Calculated properties

1. orthorhombic ordered Mg0.5Cd0.25Zn0.25Se (Amm2): r2SCAN cell volume per atom 26.0 Å^3/atom
2. Mg2GeSiP4 (I-4): r2SCAN theoretical density 2.644 g/cc, average nearest-neighbor distance 2.335 angstrom, cell parameter a 5.744 angstrom, c-axis length 10.40 angstrom, avg. NN distance at the P site (4 neighbors) 2.418 angstrom
3. monoclinic SrMgAsO4F (C2/c): PBEsol+D3 (remark: doubtful: it includes the strain energy of another functional's geometry) formation energy from the elements -2.66 eV atom⁻¹
4. rhombohedral ordered Ga0.5Al0.5O (R-3m), uniaxially strained by +2.4% along [1-100]: mBEEF electronic density of states near the Fermi level (within about 0.2 eV) 0.032 states/eV per atom, strain energy per atom 6.464 meV atom⁻¹, axial stress under uniaxial loading (tensile positive) 7.792 GPa
5. Pt3Cd (R-3m): r2SCAN electronic density of states near the Fermi level (within about 0.4 eV) 0.792 states/eV per atom, highest Gamma-point phonon wavenumber of the calculated cell 187.9 cm^-1
6. tetragonal Zr2TiAu (P4/mmm), (100) plane strained biaxially by +0.8%: r²SCAN-L cell volume per atom 20.3 Å^3/atom
7. WC-type tungsten mononitride, (10-10) plane strained biaxially by +1%: SevenNet-0 (machine-learned potential) lowest optical phonon frequency at Γ (imaginary shown as negative) 263.6 cm^-1
8. trigonal VZr2S3Se3 (P3m1): rVV10 C13 14.40 GPa, C33 43.90 GPa, C44 11.85 GPa, maximum atom-resolved spin moment 1.251 μ_B, Poisson's ratio (Voigt–Reuss–Hill average) 0.255
9. rhombohedral Al6BP7 (R3m): PET-OMat-S (machine-learned potential) C44 43.03 GPa, Poisson's ratio (Voigt–Reuss–Hill average) 0.268, empirical Vickers hardness estimate 7.228 GPa, longitudinal sound speed in the polycrystalline material 8.002 km/s, transverse wave speed cT in a polycrystalline solid 4.507 km/s, Debye temperature from elastic constants 553.6 K
10. monoclinic ordered Mg0.25Cd0.75Te0.75Se0.25 (Pm): PET-MAD-S 1.6 (machine-learned potential) Debye temperature from elastic constants 168.3 K
11. monoclinic ordered HfS1.5Te0.5 (Pm): rVV10 formation energy from the elements -1.45 eV atom⁻¹
12. tetragonal LaIr2B2N (I4/mmm), uniaxially strained by -0.8% along [001]: r2SCAN cell volume per atom 12.8 Å^3/atom
13. monoclinic ordered ZnTe0.5Se0.5 (Cm), (001) plane strained biaxially by +2.4%: HSE06 computed Eg (direct) 2.114 eV; vs measured: unstrained ZnTe0.5Se0.5 (alloy, F-43m): band gap = 2.3 eV
14. Sb2Te5 (Fdd2): r2SCAN (remark: doubtful) hole conductivity effective mass (directional harmonic mean) 0.538 m_e
15. rhombohedral MgBe4S2Se3 (R3m): PBEsol hole conductivity effective mass (directional harmonic mean) 0.493 m_e, Hill shear modulus 37.83 GPa, Young's modulus E in the Hill approximation 97.29 GPa, C11 137.8 GPa, C12 44.67 GPa
16. BeO (P63/m), at 6 GPa: r2SCAN cell volume per atom 7.9 Å^3/atom; vs measured: BeO (P63mc) at ambient pressure: volume = 6.90 Å³/atom (diffraction)